First-principles data

Compound, Space group, System, Method, Result, lab value
Sc2RhPd, Fm-3m, -, DFT (PBEsol), phonon-limited resistivity at 300 K 7.7 μΩ cm, -
hexagonal LaNi4Zn, "P-6m2, No. 187", -, "phonons alone in PBEsol, at 300 K", mean free path of electrons at 300 K 6.9 nm, -
tetragonal Li2HgAl, "P4/mmm, No. 123", -, r2SCAN meta-GGA, width of the hyperbolic range of photon energy 0.00 eV; chroma C* 4; lightness L* 91; redness a* -3; yellowness b* -3; least plasma energy over polarisations 7.60 eV, -
tetragonal CsVTeO6, "P4_1, No. 76", -, r2SCAN meta-GGA, volume 14.2 Å³/atom, -
tetragonal NaHfBi, "P4/nmm, No. 129", -, "a learned potential, on a structure that the potential relaxed and DFT didn't", "volume by a learned potential, on a structure that it relaxed and DFT didn't 26.93 Å³ per atom; formation energy by a learned potential, on a structure that it relaxed and DFT didn't -0.226 eV per atom; energy above rivals by a learned potential, on a structure that it relaxed and DFT didn't 139 meV per atom", -
K4HgAs2, R-3m, -, r2SCAN meta-GGA, density 3.16 g/cm³; energy above competing phases -85 meV/atom; cohesive energy 1.94 eV/atom, -
orthorhombic Ba2CaF6, "Immm, No. 71", -, HSE06 hybrid DFT, calculated band gap 8.65 eV, -
tetragonal ScNiAsH, "P4/nmm, No. 129", -, r2SCAN meta-GGA, energy of formation -0.80 eV/atom, -
cubic Li2BeSi, "F-43m, No. 216", -, r2SCAN meta-GGA, volume 11.8 Å³/atom, -
Ag4Al3Si3O12Cl sodalite, -, -, r2SCAN meta-GGA, calculated least direct gap 2.72 eV, -
CuZn3RhO5, P3m1, temperature: 300, Boltzmann equation in r2SCAN, "mean lattice thermal conductivity in r2SCAN at 300 K 26.3 W/(m K); lattice thermal conductivity in its worst direction at 300 K by the Boltzmann equation in r2SCAN 16.27 W/(m K); ratio of the best direction's lattice thermal conductivity to the worst's at 300 K by the Boltzmann equation in r2SCAN 1.92; mean width of the phonons, as a share of their frequency, at 300 K by the Boltzmann equation in r2SCAN 0.6 %; share of the lattice thermal conductivity that is tunnelling between modes at 300 K by the Boltzmann equation in r2SCAN 1 %", -
trigonal Cd(OH)Br (cadmium hydroxybromide), "P3m1, No. 156", -, r2SCAN meta-GGA, electronic permittivity by r2SCAN 3.85, -
orthorhombic RbCu2TaS4, "Pbcm, No. 57", -, r2SCAN meta-GGA, calculated Kane energy of the transition across the least direct gap 0.00 eV, -
rhombohedral TlSbO3, "R-3, No. 148", -, HSE06 hybrid DFT, calculated band gap 3.53 eV, -
orthorhombic Rb2AuCl6, "Cmmm, No. 65", -, rev-vdW-DF2, volume 31.2 Å³/atom, -
orthorhombic In4S3, "Pnnm, No. 58", -, r2SCAN meta-GGA, "hole mass in the heaviest direction 1.76 mₑ; holes' distance to the next band at their edge 0.26 eV; electrons' least distance to the next band, among the states near their edge 0.20 eV; holes' least distance to the next band, among the states near their edge 0.19 eV; distance from the electrons' edge to the other spin's 0.00 eV; distance from the holes' edge to the other spin's 0.00 eV", -
D019 MoRh3, "P6_3/mmc, No. 194", -, linear response in PBEsol, electron-phonon coupling λ 0.42, -
TlAgSe, P4/nmm, -, r2SCAN+rVV10, net moment 0.00 μB/atom, -
tetragonal CsAgCl2, -, -, r2SCAN meta-GGA, volume 31.6 Å³/atom, CsAgCl2 (Cmcm): volume 29.84 Å³/atom (diffraction)
orthorhombic KHClF, "Ima2, No. 46", -, r2SCAN meta-GGA, "largest coupling of a longitudinal thickness vibration 8.2 %; largest longitudinal piezoelectric strain coefficient 20.7 pC/N; largest longitudinal piezoelectric stress coefficient 0.40 C/m²; largest transverse coefficient e31,f of a clamped film 0.39 C/m²; largest longitudinal piezoelectric voltage coefficient 322.0 mV m/N; largest harvesting figure e31,f²/ε 2.5 GPa", -
Li2BeH4, Fd-3m, -, r2SCAN meta-GGA, static permittivity 8.6, -
YP8I3, P-1, -, r2SCAN+rVV10, density 3.43 g/cm³; energy above competing phases 37 meV/atom; cohesive energy 3.59 eV/atom, -
trirutile lithium hexafluorotitanate, -, -, r2SCAN meta-GGA, energy of formation -3.51 eV/atom, -
LiPSe3, C2/m, -, r2SCAN meta-GGA, net moment 0.00 μB/atom, -